Computed values

With revPBE, we obtain for the (110) surface plane of NaCl (4.0-Å-thick slab) a VBM depth below vacuum of 6.4 eV. When NaCl (Fm-3m) is measured, the ionisation energy is 9 eV.

With DFT (PBE), we obtain for the (110) surface plane of CaO (3.4-Å-thick slab) a VBM depth below vacuum of 3.8 eV.

With DFT (PBE), we obtain for the (110) surface plane of B3 AlP (15.5-Å-thick slab) a VBM depth below vacuum of 5.7 eV.

With DFT (PBEsol), we obtain for the (0001) surface plane of alpha-Al2O3 (space group No. 167) (10.8-Å-thick slab) a VBM depth below vacuum of 6.6 eV.

With DFT (PBE), we obtain for the (001) surface of diamond-cubic Ge (space group Fd-3m) (8.5 Å film, hydrogen-capped) a VBM depth below vacuum of 4.8 eV.

With PBE+D3, we obtain for the (11-20) surface plane of In3P2As (space group No. 156) (6.3-Å-thick slab) a VBM depth below vacuum of 5.1 eV.

With DFT-LDA, we obtain for an isolated sheet of CdCl2 (space group No. 166) (4-layer slab) a VBM depth below vacuum of 8.1 eV.

With PBE0@PBE, we obtain for the (010) surface of In2GaP2As (space group Imm2) (8.2 Å film) a VBM depth below vacuum of 5.7 eV.

Calculations on the (010) surface plane of ordered Ga0.75Al0.25As (space group No. 8) (6.1-Å-thick slab) with AM05 yield a VBM depth below vacuum of 5.0 eV.

Calculations on the (11-20) surface plane of GaAl2N3 (space group No. 156) (4.7-Å-thick slab) with PBE+D3 yield a VBM depth below vacuum of 5.3 eV.

Calculations on a Te substitutional on Se in a sheet of ordered InSe0.5S0.5 (1 of 9 replaced) with HSEsol (remark: doubtful) yield a VBM depth below vacuum of 6.4 eV.

With HSEsol, we obtain for the (110) surface plane of InP (12.5-Å-thick slab) a VBM depth below vacuum of 5.7 eV. Experiment gives it an ionisation energy of 5.85 eV ((110) face, photoemission).

Calculations on an isolated sheet of W3S4Se2 (space group No. 8) (2-layer slab) with DFT (PBE) (remark: doubtful) yield a VBM depth below vacuum of 5.6 eV.

With rSCAN, we obtain for the (11-20) surface plane of ordered Ga0.5Al0.5N (space group No. 160) (4.7-Å-thick slab) a VBM depth below vacuum of 5.6 eV.

With HSE06 hybrid DFT, we obtain for a (111) film of CaF2 (about 9 Å thick, with Br for the outermost F) a VBM depth below vacuum of 8.3 eV.

With AM05, we obtain for the (001) surface plane of TiO2 (space group No. 62) (9.0-Å-thick slab) a VBM depth below vacuum of 6.2 eV. Measurements on TiO2 (P42/mnm) find an ionisation energy of 7.36 eV (single crystal, (001) face, photoelectron spectroscopy).

Calculations on the (100) surface plane of ordered Ge0.25Si0.75 (space group No. 12) (19.0-Å-thick slab passivated with hydrogen) with DFT (PBE) yield a VBM depth below vacuum of 4.6 eV.

With DFT (PBE), we obtain for a sheet of HfZrSn4S12 a VBM depth below vacuum of 6.7 eV.

Calculations on the (11-20) surface plane of ordered AgCl0.5Br0.5 (space group No. 166) (5.9-Å-thick slab) with HSE06@PBE yield a VBM depth below vacuum of 6.5 eV.

With SCAN, we obtain for a neutral S-on-Se antisite defect in a sheet of TlGaSSe (supercell of 36 atoms) (remark: doubtful) a VBM depth below vacuum of 5.5 eV.

Calculations on the (11-20) surface of NaBiS2 (space group R-3m) (8.0 Å film) with DFT (PBE) yield a VBM depth below vacuum of 4.7 eV.

Calculations on the (11-20) surface plane of ordered AlAs0.5Sb0.5 (space group No. 160) (10.4-Å-thick slab) with revTPSS yield a VBM depth below vacuum of 5.0 eV.

Calculations on the (001) surface plane of rutile HfO2 (8.0-Å-thick slab) with DFT (PBE) yield a VBM depth below vacuum of 5.2 eV.

Calculations on the (111) surface plane of vacancy-ordered double perovskite Cs2PbCl6 (6.3-Å-thick slab) with DFT (PBE) yield a VBM depth below vacuum of 6.9 eV.